First-principles data

Formula & Symmetry & Case & Method & Result & experiment \\
\hline
Bi₃AlIn₂ & P3m1, #156 & - & SevenNet-0 (machine-learned potential) & V/N 38.1 Å^3/atom & - \\
aluminum & - & - & rev-vdW-DF2 & V/N 16.6 Å^3/atom & volume = 16.60 Å³/atom (diffraction) \\
SnRuSr₂O₆ & I4/m & +1.6% uniaxial deformation along [001], cell otherwise fixed & PBEsol & electronic density of states near the Fermi level (within about 0.2 eV) 0.467 states/eV per atom; electron spin polarization in an energy window around E$_F$ -98.58 %; maximum atom-resolved spin moment 1.364 μ_B & - \\
digallium tritelluride & R$\bar{3}$m & - & LDA & V/N 25.4 Å^3/atom & - \\